DFT results

According to BLYP, the (001) surface of rock-salt CaSe (Fm-3m) (8.9 Å film) has an electron affinity of 2.20 eV. When CaSe (Fm-3m) is measured, the electron affinity is 2.32 eV (temperature dependence of conductivity and thermionic emission).

According to PBEsol, a neutral O vacancy (next to 3 Mn) in Zn2Mn3O8 (P63mc) (26-atom cell) has an avg. 1NN radial relaxation around the defect (+ outward, − inward) of -0.001 Å and a largest host-atom relaxation distance of 0.042 Å.

At the PET-OMat-S (machine-learned potential) level, tetragonal K2Na4MnCl8 (I4/mmm) shows a S-wave velocity of the polycrystalline material of 2.393 km/s and a Debye temperature from elastic constants of 261.3 K.

At the SCAN level, cubic SrB6(110) (Pm-3m) (slab thickness = 8.9 Å) shows a work function of 4.95 eV. As measured, SrB6 (Pm-3m) has a work function of 2.67 eV (Richardson constant 0.14 A/cm2K2).

At the PET-OMAD-S (machine-learned potential) level, 2H-SiC(10-10) (film thickness: 13.4 Å, termination: H) shows an E_surf with the bulk solid and H2 molecules as reference states of -0.030 J/m2.

At the PBEsol level, the (11-20) surface of PbCdSeTe (R3m) (4.3 Å film) shows a theoretical minimum vertical band gap of 1.905 eV.

According to r2SCAN, monoclinic ordered Cd0.4Hg0.6Se0.4Te0.6 (Cm) has a unit cell dimension a of 15.03 Å, a lattice parameter b of 4.539 Å, a lattice constant c of 11.08 Å, a ρ of 6.921 g/cm3, a mean NN distance of 2.722 Å and a conventional unit-cell parameter β of 119.8 degrees.

According to WC, anatase TiO2(110) (I4_1/amd) (slab thickness = 4.0 Å) has an electron affinity of 4.17 eV. Experiment gives TiO2 (anatase, I41/amd) an electron affinity of 4.1 eV (conduction band minimum relative to vacuum).

According to PBEsol, a substitutional vanadium impurity at the Ta site in monoclinic TaW2Si6 (C2/m) (on 1 of 5 sublattice sites) has a density of states N(E) averaged over approximately E_F ± 0.4 eV of 0.236 states/eV per atom.

According to PW91, the (001) surface of LiAlO2 (P41212) (7.8 Å film) has an ionization potential (IP) of 6.35 eV.

According to PBEsol, the (11-20) surface of InAl2P2As (P3m1) (6.0 Å film) has a theoretical minimum vertical band gap of 0.470 eV.

At the PET-OMat-S (machine-learned potential) level, tetragonal Fe2CoPd(110) (P4/mmm) (slab thickness = 3.8 Å) shows a surface energy γ of 1.97 J/m2.

At the WC level, In substituting for Al in C15 CaAl2 (Fd-3m) (1 in 16) shows a density of states N(E) averaged over approximately E_F ± 0.4 eV of 0.511 states/eV per atom.

According to r2SCAN, cubic ordered ScAuSn0.75Ge0.25 (P-43m) has a Debye temperature from elastic constants of 282.6 K.

According to r2SCAN, orthorhombic TiVO4 (Cmmm) (remark: doubtful: it includes the strain energy of another functional's geometry) has a formation enthalpy of -2.93 eV/atom.

At the HSE06@PBE level, a 2D sheet of hexagonal BN (P-6m2) (number of layers: 3) shows a theoretical band gap E_g of 5.74 eV. Experiment gives BN (P-6m2) an optical gap of 6.15 eV (nanostructure, 1 layer, 4 K, deep-UV reflectance contrast).

According to PBE, tetragonal TlIn2SbS4 (I-42m) (remark: doubtful) has a CBM effective mass of 0.39 m_e.

According to PBE+D3(BJ), a 2D sheet of rhombohedral InSe (R3m) (number of layers: 2) has an electron affinity of 4.55 eV. As measured, InSe (layered, R3m) has an electron affinity of 4.45 eV (few layers).

According to PBEsol, a substitutional S impurity at the N site (S_N) (site 4 of 6) in monoclinic Al3B5N8 (Cm) (on 1 of 16 sublattice sites) has a unit cell dimension a of 9.635 Å, a lattice parameter b of 5.636 Å, a lattice constant c of 5.044 Å, an avg. dopant–NN distance (2 neighbors) of 1.977 Å and a relative change in volume per atom of 7.208 %.

At the PET-OMAD-S (machine-learned potential) level, tetragonal Cd (I4/mmm) shows a cell volume per atom of 21.3 A^3/atom. Experimentally, Cd (P63/mmc) has a volume of 21.59 Å³/atom (diffraction).

According to PBEsol, tetragonal Ru2ZnSi (P4/mmm) has a cell volume per atom of 12.8 A^3/atom.

According to PBEsol, a 2D sheet of ordered Al0.75Ga0.25Te has an alloy formation energy referenced to the corresponding AlTe and GaTe sheets of -5.947 meV per atom.

According to PBE, rhombohedral ZnGaPS (R3m) has a theoretical band gap E_g of 1.91 eV.

According to PBEsol, a neutral O monovacancy (V_O) (3-fold site) in orthorhombic MgSO4 (Cmcm) (36 atoms per supercell, pure elements as reference) has an E_form of 3.57 eV.